Simulation summary

crystal & space group & case & functional & result & experiment \\
\hline
YRu$_4$Al$_8$ & I4/mmm, #139 & at the lattice parameters of YFe$_4$Al$_8$ & PBEsol & density of states within about 0.4 eV of the Fermi level 0.661 states/eV per atom & - \\
β-NaS & - & - & PBEsol & volume 21.7 Å³/atom & NaS (R-3m): volume 26.23 Å³/atom (diffraction) \\
Au$_3$Cu$_3$Sn$_2$ & P$\bar{6}$m2, #187 & (0001) in-plane biaxial strain of +2%, no out-of-plane cell relaxation & r2SCAN & density of states within about 0.2 eV of the Fermi level 0.266 states/eV per atom; energy relative to the unstrained cell 7.929 meV/atom; mean in-plane stress, positive in tension 3.560 GPa & - \\
ZrSiO$_4$ & F$\bar{4}$3m, #216 & - & AM05 & formation energy -2.92 eV/atom & ZrSiO4 (I41/amd): formation enthalpy -2024 kJ/mol (298 K, NIST-JANAF thermochemical tables) \\